Task: estimate the HSE06 result for a neutral H interstitial in VNbCSn (P-3m1) (32-atom cell, from the pure elements) (remark: doubtful: it includes the strain energy of another functional's geometry).
Answer: E_form 0.82 eV

Q: What does LDA (VWN) give for Ru4Rh3Ni (P-6m2)?
A: The D(E) averaged from about 0.4 eV below to about 0.4 eV above E_F is 1.170 states/eV per atom.

Task: estimate the HSE06 result for W substituting for Mo (site 2 of 2) in β-MgMoO4 (C2/m) (1 in 4).
Answer: computed largest E_g near the Fermi energy 5.440 eV and computed HOMO-LUMO energy gap ΔE_HL 5.440 eV
When MgMoO4 (C2/m) is measured, the optical gap is 4.97 eV (the energy at which the edge's Urbach tails converge, from 100 to 500 K, by optical absorption, on a single crystal).

Task: estimate the vdW-DF-cx result for neutral B on the Ge site in Mn₅B₂Ge (Fmmm, no. 69) (32-atom supercell).
Answer: D(E) averaged from about 0.4 eV below to about 0.4 eV above E_F 0.858 states/eV per atom, spin polarisation near the Fermi level 23.46 %, net μ_spin per cell 30 Bohr magnetons and largest on-site spin moment 1.704 Bohr magnetons

Q: What does HSE12 give for a (001)-oriented NaAsS₂ surface (C2/c, no. 15) (8.2 Å thin film)?
A: The ionisation energy is 5.58 eV.

Task: estimate the r2SCAN result for a neutral Te-on-Se antisite in Pb2SeTe (Pmmn) (32-atom cell).
Answer: average outward movement of the atoms coordinating the defect site 0.098 Å and maximum displacement of a host atom from its unrelaxed position 0.126 Å

Task: estimate the MS1 result for a neutral Se vacancy (site 2 of 3) in ordered Pb₂SnS₁.₅Se₁.₅ (Pmm2, no. 25) (24-site supercell, all Δμ = 0 relative to the elemental phases).
Answer: E_form 2.04 eV

Q: What does rMS-RPBEl give for a neutral P vacancy (site 6 of 7) in Ga4B3P7 (Cm) (42-atom cell, from the pure elements) (remark: doubtful: it includes the strain energy of another functional's geometry)?
A: The E_form is 2.62 eV.

Task: estimate the rVV10 result for an Ag substitutional on Sb in tetradymite-type Sb₂SeTe₂ (substitution level 1/14).
Answer: computed HOMO-LUMO energy gap ΔE_HL 0.000 eV

Task: estimate the PBEsol+DMFT result for a (100)-oriented FeCo₅Ni₂ surface (I4/mmm, no. 139) (3.5 Å thin film).
Answer: largest local d moment surviving at long times in the paramagnet 2.781 Bohr magnetons and largest equal-time local magnetic moment of any d shell 2.916 Bohr magnetons

Q: What does PBEsol give for Ba2IrPdIn4 (Amm2)?
A: The compression modulus is 50 GPa.

Q: What does AM05 give for the (101) surface of Mn3B2 (P4/mbm) (7.7 Å film)?
A: The D(E) averaged from about 0.2 eV below to about 0.2 eV above E_F is 0.933 states/eV per atom, the spin polarisation near the Fermi level is 13.29 % and the largest on-site spin moment is 3.190 Bohr magnetons.

Q: What does RS-DDH give for an As substitutional on Ge in VCoGe (F4̄3m, no. 216) (substitution level 1/8) (remark: doubtful: the run may have ended in a false, metastable or unconverged electronic or spin state)?
A: The computed largest E_g near the Fermi energy is 0.980 eV, the net μ_spin per cell is 0.250 Bohr magnetons and the largest on-site spin moment is 0.058 Bohr magnetons.

Q: What does MACE-MPA-0 (machine-learned potential) give for Bi substituting for Ge in HfTi2GeO8 (Pmm2) (1 in 4)?
A: The substitution energy E_sub is 2.02 eV.

Task: estimate the PBEsol result for ordered Hg₀.₂Zn₀.₈S₀.₄Te₀.₆ (Cm, no. 8).
Answer: m_h* (harmonic average over directions) 0.444 m0, G_H 24.19 GPa, polycrystalline Young's modulus (Hill) 63.37 GPa, Hill-averaged Poisson ratio 0.310 and polycrystalline longitudinal sound velocity 3.824 km s⁻¹

Q: What does HISS give for a Ni substitutional on Pd (4-fold site) in La₂Pd₃CuAl₄ (P4̄m2, no. 115) (substitution level 1/12)?
A: The D(E) averaged from about 0.4 eV below to about 0.4 eV above E_F is 0.566 states/eV per atom.

Task: estimate the rev-vdW-DF2 result for a (001)-oriented BaSiSe₃ surface (C2/m, no. 12) (21.3 Å thin film).
Answer: ionisation energy 5.12 eV

Task: estimate the PBEsol result for a Mn substitutional on Ag in Ag₂TiF₆ (P3̄1m, no. 162) (substitution level 1/6) (remark: doubtful: the moment doesn't fit the electron count, so bands are partly filled on this k-mesh).
Answer: net μ_spin per cell 4.519 Bohr magnetons and largest on-site spin moment 4.184 Bohr magnetons

Q: What does HISS give for a Mn substitutional on Al (next to 9 Al and 3 Mo) in MoAl₅ (C2/c, no. 15) (substitution level 1/30)?
A: The D(E) averaged from about 0.4 eV below to about 0.4 eV above E_F is 0.177 states/eV per atom, the spin polarisation near the Fermi level is -13.17 %, the net μ_spin per cell is 4.533 Bohr magnetons and the largest on-site spin moment is 4.181 Bohr magnetons.

Task: estimate the r2SCAN+D3(BJ) result for a neutral Sn self-interstitial in Sn₂Se₃ (R3̄m, no. 166) (35-atom supercell).
Answer: D(E) averaged from about 0.4 eV below to about 0.4 eV above E_F 0.419 states/eV per atom

Task: estimate the PBEsol result for NdBi₂O₄I (P4/mmm, no. 123).
Answer: D(E) averaged from about 0.4 eV below to about 0.4 eV above E_F 0.603 states/eV per atom, spin polarisation near the Fermi level 97.93 % and largest on-site spin moment 2.800 Bohr magnetons

Q: What does PBEsol give for Co₂RuNiCu₃ (Amm2, no. 38)?
A: The mean Ru–neighbor distance (12 nearest neighbors) is 2.510 Å.

Task: estimate the PBEsol result for a W substitutional on Zr in cubic perovskite BaZrO₃ (substitution level 1/8) (remark: doubtful: the moment doesn't fit the electron count, so bands are partly filled on this k-mesh).
Answer: net μ_spin per cell 1.333 Bohr magnetons and largest on-site spin moment 0.536 Bohr magnetons

Task: estimate the r2SCAN result for a (001)-oriented FeNb₂O₆ surface (C2/m, no. 12) (6.0 Å thin film).
Answer: largest on-site spin moment 3.436 Bohr magnetons